DFT results

CsCl-type LaTl (Pm-3m), (211) surface | r2SCAN+rVV10 | work function: 3.0 eV
orthorhombic GePBr (Pnma) | HSE06 | calculated band gap: 2.7 eV
monoclinic Ni<sub>16</sub>Ge<sub>15</sub>Sb (Pm) | r2SCAN | bulk elastic modulus: 142 GPa
orthorhombic Zn<sub>2</sub>InTi<sub>2</sub>TaO<sub>10</sub> (Pbcm) | r2SCANh | total magnetic moment per atom: 0.0 μ_B/atom
monoclinic AgGe<sub>23</sub>O<sub>47</sub> (Pm) | HSE06 | calculated band gap: 2.5 eV
cubic Pd<sub>37</sub>Se<sub>30</sub> (Pm-3m) | r2SCAN | bulk elastic modulus: 113 GPa
enargite (Cu<sub>3</sub>AsS<sub>4</sub>), (210) slab | r2SCAN+rVV10 | E<sub>surf</sub>: 0.5 J/m2
weberite-type La<sub>3</sub>NbO<sub>7</sub> (Pnma), Ca substitutional on La (Ca<sub>La</sub>) | the study of a defect (r2SCAN, against HSE06's band edges) | dopant formation energy at mid-gap: 0.10 eV
PdTi8As4Te8 (R3m), (0001) surface | r2SCAN | energy of fluorine adsorption with the regularized-restored SCAN (r²SCAN) functional: 0.75 eV
hexagonal Ba<sub>3</sub>Ir (P6<sub>3</sub>/mcm) | r2SCAN+D3 | V/N: 49 Å³/atom
orthorhombic Ta<sub>4</sub>HgSe (Pmma) | r2SCAN+rVV10 | formation energy per atom: -0.2 eV atom⁻¹
orthorhombic SrSc<sub>2</sub>O<sub>4</sub> (Cmcm) | a hybrid's calculation of manganese's light (HSE06 ΔSCF on r2SCAN+U's structure, scaled to measurement) | Mn²⁺ emission energy: 1.64 eV
Ba3InO (Imma), (010) surface | r2SCAN (remark: on the BaO side of (010), next to Ba and In) | r2SCAN N<sub>2</sub>(g) dissociative chemisorption barrier: 0.14 eV | DFT-r2SCAN reaction barrier for N<sub>2</sub> dissociation from the adsorbed molecular precursor: 1.24 eV | r2SCAN transition-state energy for N<sub>2</sub> dissociation: 0.14 eV | r2SCAN final-state (FS) energy of N<sub>2</sub> split into neighbouring adsorbates: -1.48 eV
Ag2CdSnSe3S (Cm) | r2SCAN+rVV10 | bulk elastic modulus: 53 GPa
tetragonal ZnAl (P4/nmm) | r2SCAN | formation energy per atom: 0.0 eV atom⁻¹
rhombohedral Cu<sub>2</sub>ReCl<sub>6</sub> (R-3), (0001) slab, slab: large | r2SCAN | r²SCAN adsorption energy of CO: -0.77 eV